At the r2SCAN+U+rVV10 level, WMn$_{2}$O$_{6}$ in P6$_{3}$22 shows a volume of 11.2 Å³/atom.

According to DFT (r2SCAN), AcInTe$_{2}$ in Fm$\bar{3}$m has a volume of 33.3 Å³/atom.

According to DFT (r2SCAN), NaCaSb in P-62m has a volume of 28.9 Å³/atom.

According to DFT (r2SCAN), Sr2CuO2(CO3) in P-421m has a volume of 12.7 Å³/atom.

According to DFT (PBE), U$_{2}$SbN$_{2}$ in I4/mmm has a volume of 18.5 Å³/atom. In experiments on it, the volume is 18.70 Å³/atom (diffraction).

At the DFT (r2SCAN) level, ZnNH in Cc shows a volume of 10.4 Å³/atom.

At the DFT (r2SCAN) level, PbSnS2 in P21/m shows a volume of 26.3 Å³/atom.

At the DFT (r2SCAN) level, Mn$_{5}$O$_{8}$ in R$\bar{3}$m shows a volume of 10.4 Å³/atom. Experiment gives Mn5O8 (C2/m) a volume of 10.42 Å³/atom (diffraction).

At the r2SCAN+rVV10 level, Fe$_{4}$Cl$_{13}$ in P$\bar{1}$ shows a volume of 24.6 Å³/atom.

According to r2SCAN+rVV10, WCdPb$_{2}$O$_{6}$ in Cm has a volume of 14.9 Å³/atom.

According to DFT (r2SCAN), LiOsO4 in P-1 has a volume of 10.8 Å³/atom.

According to r2SCAN+rVV10, CrSO$_{4}$ in C2/c has a volume of 12.0 Å³/atom.